DFT results

- Ge2Mg2Sr (space group No. 139): DFT-PBEsol formation energy -0.5 eV/atom
- Ag2GeTe4Zn (space group No. 82): DFT-PBEsol formation energy -0.1 eV/atom
- AuPt3 (space group No. 221): vdW-DF-cx formation energy 0.1 eV/atom
- Cu2GaInO4 (space group No. 166), 1/1 superlattice: DFT-PBEsol formation energy -1.2 eV/atom
- Cs2LuScTe4 (space group No. 166), 1/1 superlattice: DFT-PBEsol formation energy -1.3 eV/atom
- KAlO2 (potassium metaaluminate) (space group No. 194): DFT-r2SCAN formation energy -2.6 eV/atom [expt.: KAlO2 (Pbca): formation enthalpy = -1141 kJ/mol (298 K)]
- GaLiNiRu (space group No. 216): DFT-HSE06 (remark: doubtful: it includes the strain energy of another functional's geometry) formation energy -0.2 eV/atom
- BiSbSc2 (space group No. 156), 2/2 superlattice: DFT-r2SCAN formation energy -1.0 eV/atom
- AlBBi4In4P2 (space group No. 21), 2/2 superlattice: DFT-PBEsol formation energy 0.2 eV/atom
- SeSnTeZn (space group No. 156): vdW-DF2 (remark: doubtful: it includes the strain energy of another functional's geometry) formation energy -0.3 eV/atom
- AsBaCu (space group No. 63): DFT-r2SCAN formation energy -0.9 eV/atom
- HfZr3Ti3In (space group P-6m2), 1 + 1 superlattice: DFT-HSE06 (remark: doubtful: it includes the strain energy of another functional's geometry) formation energy 0.0 eV/atom
- Al2NbTi (space group No. 123), 2/2 superlattice: DFT-r2SCAN formation energy -0.4 eV/atom
- Cd5Se2Te4Zn (space group No. 156): PET-OMat-S+D3(BJ) (machine-learned potential) formation energy -0.4 eV/atom
- CsCl-type AlPd: PET-OMat-S (machine-learned potential) formation energy -0.9 eV/atom [expt.: AlPd (phase not stated): formation enthalpy = -39 kcal/mol (298 K)]
- Ba2Cu3MgSb4 (space group No. 115): DFT-PBEsol formation energy -0.6 eV/atom
- RhY (space group No. 194): DFT-PBEsol formation energy -0.7 eV/atom [expt.: RhY (Pm-3m): formation enthalpy = -152 kJ/mol]
- AlSb (aluminium antimonide) (space group No. 136): r2SCAN+D4 formation energy -0.1 eV/atom [expt.: AlSb (zincblende, F-43m): formation enthalpy = -50.2 kJ/mol, or -0.26 eV/atom (300 K)]
- CoPdSi2 (space group No. 11), 1/1 superlattice: DFT-r2SCAN formation energy -0.5 eV/atom
- Ti2Al2N (space group R-3m): DFT (LDA) (remark: doubtful: it includes the strain energy of another functional's geometry) formation energy -1.2 eV/atom
- F2SSc2Se (space group No. 99), 1/1 superlattice: DFT-HSE06 formation energy -2.8 eV/atom
- CaMgN3P (space group No. 8), 1/1 superlattice: DFT-PBEsol formation energy -1.1 eV/atom
- InSb2Se, two-dimensional structure: optB86b-vdW (remark: doubtful: it includes the strain energy of another functional's geometry) formation energy 0.0 eV/atom
- Cd2Mg2SSe3 (space group No. 8): PET-OMAD-S (machine-learned potential) formation energy -0.9 eV/atom
- Cu4InSb (space group No. 216): MACE-MPA-0 (machine-learned potential) formation energy 0.1 eV/atom
- AsLi2PS2Se2 (space group No. 6), 2/2 superlattice: DFT (LDA) formation energy -0.7 eV/atom
- Hf3Nb3Si2 (space group No. 155), 1/1 superlattice: rSCAN (remark: doubtful: it includes the strain energy of another functional's geometry) formation energy -0.3 eV/atom
- Na2SSeSr (space group No. 164), 2/2 superlattice: DFT-HSE06 formation energy -1.6 eV/atom
- Ti3Sn (space group Pm-3n): DFT-r2SCAN formation energy -0.3 eV/atom
- In2IrSn2 (space group No. 125), 2/2 superlattice: DFT-r2SCAN formation energy -0.2 eV/atom
- AlCo4Fe2Ga (space group No. 123), 1/1 superlattice: DFT-PBEsol formation energy -0.3 eV/atom
- PdTa2 (space group No. 140): DFT (LDA) formation energy -0.1 eV/atom